First-principles data

## KFeSe2 (C2/m)
r2SCAN results
maximum on-site magnetic moment: 3.33 μB
saturation magnetization: 0.00 T
energetic preference for ferromagnetism over the lowest-lying alternative ordering: -528 meV per magnetic atom
experimental value: KFeSe2 (C2/c): ordered moment = 3 μB (powder, for Fe, neutron diffraction)

## LaCoSi (P4/nmm)
r2SCAN results
remark: the magnetic order is undecided
maximum on-site magnetic moment: 0.83 μB
saturation magnetization: 0.00 T
absolute spin polarisation at the Fermi level: 0.0 %
energetic preference for ferromagnetism over the lowest-lying alternative ordering: -4 meV per magnetic atom

## K2PtSb2 (Cmcm)
r2SCAN+rVV10 results
remark: the magnetic order is undecided
maximum on-site magnetic moment: 0.04 μB
saturation magnetization: 0.02 T
absolute spin polarisation at the Fermi level: 5 %

## TiCo3 (I4/mmm)
r2SCAN results
maximum on-site magnetic moment: 1.61 μB
saturation magnetization: 0.91 T
absolute spin polarisation at the Fermi level: 65 %

## Li3UO4 (I4/mmm)
HSE06 results
maximum on-site magnetic moment: 0.81 μB
saturation magnetization: 0.00 T
energetic preference for ferromagnetism over the lowest-lying alternative ordering: -2 meV per magnetic atom

## FeGeSe2 (Pc)
r2SCAN results
maximum on-site magnetic moment: 3.10 μB
saturation magnetization: 0.00 T
energetic preference for ferromagnetism over the lowest-lying alternative ordering: -279 meV per magnetic atom

## NaMo6Se6S2 (R-3)
r2SCAN results
remark: the magnetic order is undecided
maximum on-site magnetic moment: 0.08 μB
saturation magnetization: 0.03 T
absolute spin polarisation at the Fermi level: 39 %
energetic preference for ferromagnetism over the lowest-lying alternative ordering: 2 meV per magnetic atom

## HfMnB4 (P6/mmm)
r2SCAN results
maximum on-site magnetic moment: 2.88 μB
saturation magnetization: 0.00 T
absolute spin polarisation at the Fermi level: 0.0 %
energetic preference for ferromagnetism over the lowest-lying alternative ordering: -7 meV per magnetic atom